BaPSe3 (0 1 0) (space group P21/c, No. 14), film thickness 12.2 Å by GGA-PBE => work function φ 4.3 eV
Zr3MoC4 (zirconium molybdenum carbide) (space group C2/m, No. 12) by GGA-PBEsol => a 10.72 Å, b-axis length 3.229 Å, c-axis length 5.586 Å, mass per unit volume 7.284 g cm⁻³, mean NN distance 2.247 Å, β (conventional cell) 100.0 degrees
SbCrO3 (space group R32, No. 155) by GGA-PBE (remark: doubtful: the gap is so narrow that the bands may be inverted) => conduction-band effective mass 1.29 mₑ
intermetallic PtSn4 (0 0 1) (space group Ccce, No. 68), film thickness 9.6 Å by GGA-PBE => work function φ 4.2 eV [experiment: PtSn4 (orthorhombic PtSn4, Ccce): work function 4.7 eV (film, (010) face, photoemission secondary electron cut-off)]
NiAs-type CuSn (10-10) (space group P63/mmc, No. 194), film thickness 14.1 Å by PBE+D3(BJ) => work function φ 4.3 eV
Sb2Te3 (space group R-3m, No. 166) by PBE+D3(BJ) => formation energy from the elements -0.1 eV/atom [experiment: formation enthalpy -56.5 kJ/mol (rhombohedral, 298 K)]
MoSSe (space group Cm), Bi substituting for Mo (next to 2 S and 4 Se), 1 in 8 by AM05 (remark: doubtful) => total magnetization of the cell 0.000 μ_B, largest local spin magnetic moment μ_spin 0.000 μ_B
Ga2AlAs3 (gallium aluminum arsenide) (space group P3m1, No. 156), Ge_As defect (next to 3 Al and 1 Ga), site fraction 1/12 by GGA-PBEsol => a 4.021 Å, c-axis length 9.888 Å, average of the 4 shortest interatomic distances from the doping site 2.451 Å, relative variation of the volume per atom 0.328 %
GaAl2P3 (space group P3m1), (11-20) surface, 9.6 Å film by HSE06@PBE => theoretical lowest direct bandgap 1.891 eV
ordered Sn0.5Ge0.5O2 (space group Cmmm, No. 65) by rigid-ion Morse (force field) => incompressibility 247 GPa
MgZn2O3 (space group C2), (100) surface, 4.8 Å film by PET-OMAD-S (machine-learned potential) => surface energy 1.3 J m⁻²
ordered BiSbS1.5Te1.5, Pb_Sb defect (6-fold site) in a sheet, site fraction 1/4 by r²SCAN (remark: doubtful: the moment doesn't fit the electron count, so bands are partly filled on this k-mesh) => total magnetization of the cell 0.752 μ_B, largest local spin magnetic moment μ_spin 0.056 μ_B
ordered Sn0.5Ge1.5Pb (space group I-4m2, No. 119), neutral Va_Pb defect, 30-atom simulation cell by r2SCAN+SOC (remark: doubtful) => D(E) averaged from about 0.4 eV below to about 0.4 eV above EF 0.301 states/eV per atom
ScInN2 (space group Pmmn), neutral In vacancy, 32-atom cell by WC (remark: doubtful: the moment doesn't fit the electron count, so bands are partly filled on this k-mesh) => theoretical largest eigenvalue gap in the neighborhood of the Fermi level 1.651 eV, theoretical gap between the highest occupied and lowest unoccupied levels 0.000 eV
ZnGa2O4 (zinc gallium oxide) (space group I41/amd, No. 141), Au_Zn defect, site fraction 1/4 by GGA-PBEsol => total magnetization of the cell 0.999 μ_B, largest local spin magnetic moment μ_spin 0.468 μ_B
ordered Mg0.5Zn0.5Cl2 (space group C2/m, No. 12), freestanding sheet, 2 monolayers by PBE+D3(BJ) => theoretical energy gap 4.5 eV